Simulation summary

At the r²SCAN+rVV10 level, defect chalcopyrite CdAl2Se4 shows an incompressibility of 41 GPa. Experimentally, it has a bulk modulus of 52.1 GPa (at room temperature, by high-pressure x-ray diffraction).